Calculated properties

Ca₂AuBi (space group Fm3̄m), -0.75% biaxial strain in the (001) plane / PET-OMat-S (machine-learned potential) (remark: without LO-TO splitting) / top optical phonon 168 cm-1
RbLaTl₂I₆ (space group R3) / SevenNet-0 (machine-learned potential) (remark: without LO-TO splitting) / top optical phonon 109 cm-1
gamma-CuBr (space group F-43m) / PET-MAD-S 1.6 (machine-learned potential) (remark: without LO-TO splitting) / top optical phonon 136 cm-1; vs measured: highest zone-centre phonon 135 cm⁻¹ (77 K, inelastic neutron scattering)
Ag₂CuGaF₆ (space group C2/m) / PBEsol (remark: without LO-TO splitting) / top optical phonon 581 cm-1